CuFeS2 (P-4m2): theory against experiment

Volume: measured: 18.03 Å³/atom (diffraction) | calculated: r2SCAN 17.97 Å³/atom; PET-OMat-S (machine-learned potential) 17.74 Å³/atom; r²SCAN+rVV10 17.74 Å³/atom